{"formula": "BaSe", "sg": "P63/mmc", "xc": "HSE", "formation enthalpy [eV atom⁻¹]": -2.20, "experiment": "BaSe (cubic, Fm-3m): formation enthalpy -364 kJ/mol, or -1.89 eV/atom"}
{"formula": "Ba16 O40 Os1 Ti1 W6", "sg": "P1", "xc": "r²SCAN", "formation enthalpy [eV atom⁻¹]": -2.86}
{"formula": "Li1 Mo10 N12", "sg": "P-31m", "xc": "r²SCAN", "formation enthalpy [eV atom⁻¹]": -0.50}
{"formula": "As2 Be2 Cd1 Ge5 Te2", "sg": "P-4m2", "xc": "r²SCAN", "formation enthalpy [eV atom⁻¹]": -0.20}
{"formula": "matlockite-type calcium hydride chloride", "xc": "r²SCAN", "formation enthalpy [eV atom⁻¹]": -1.75, "experiment": "formation enthalpy -504.2 kJ/mol, or -1.742 eV per atom (at 298 K)"}
{"formula": "O1 Os2 Sn1 Ti3", "sg": "Fd-3m", "xc": "r²SCAN", "formation enthalpy [eV atom⁻¹]": -0.97}
{"formula": "Ir1 Nb2 W3", "sg": "P4/mmm", "xc": "r²SCAN", "formation enthalpy [eV atom⁻¹]": -0.15}
{"formula": "In5 Ni1 O24 V6", "sg": "P-1", "xc": "r2SCAN+U", "formation enthalpy [eV atom⁻¹]": -2.12}
{"formula": "half-Heusler ZrNiGe", "sg": "F-43m", "xc": "r²SCAN", "formation enthalpy [eV atom⁻¹]": -0.85}
{"formula": "ordered SnSe0.75S0.25", "sg": "Pm", "xc": "r2SCAN+rVV10", "formation enthalpy [eV atom⁻¹]": -0.49}
{"formula": "Ga1 K4 N4 Nb1", "sg": "Pban", "xc": "GGA-PBEsol", "formation enthalpy [eV atom⁻¹]": -0.39}
{"formula": "Al5 Cu2 Ni3", "sg": "P4/mmm", "xc": "r²SCAN", "formation enthalpy [eV atom⁻¹]": -0.51}
{"formula": "N3 Sr2 Ta1", "sg": "C2/c", "xc": "r²SCAN", "formation enthalpy [eV atom⁻¹]": -1.36}
{"formula": "Ni3 Pt2 Rh1", "sg": "P4/mmm", "xc": "r²SCAN", "formation enthalpy [eV atom⁻¹]": -0.07}
{"formula": "stage-1 LiC6", "xc": "r²SCAN", "formation enthalpy [eV atom⁻¹]": -0.03}
{"formula": "ordered Sn0.5Ge0.25Si0.25", "sg": "I-42d", "xc": "r²SCAN", "formation enthalpy [eV atom⁻¹]": 0.09}
{"formula": "Mo2 Ni6 O17 Sb2", "sg": "R32", "xc": "r2SCAN+U+rVV10", "formation enthalpy [eV atom⁻¹]": -1.50}
{"formula": "Al2 As4 Zn3", "sg": "P-42m", "xc": "r2SCAN+rVV10", "formation enthalpy [eV atom⁻¹]": -0.32}
{"formula": "potassium metagallate", "sg": "R-3m", "xc": "r2SCAN+rVV10", "formation enthalpy [eV atom⁻¹]": -1.97}
{"formula": "Ge1 O6 Sn2", "sg": "P2_1/c", "xc": "r2SCAN+rVV10", "formation enthalpy [eV atom⁻¹]": -1.89}
{"formula": "neodymium tantalate", "sg": "Pbca", "xc": "r²SCAN", "formation enthalpy [eV atom⁻¹]": -3.43}
{"formula": "Cs1 Sc9 Se12", "sg": "P31m", "xc": "GGA-PBEsol", "formation enthalpy [eV atom⁻¹]": -1.70}
{"formula": "CsIn9As8Te2", "sg": "I-4m2", "xc": "r²SCAN", "formation enthalpy [eV atom⁻¹]": -0.49}
{"formula": "Be3B13N15", "sg": "R3m", "xc": "r²SCAN", "formation enthalpy [eV atom⁻¹]": -1.18}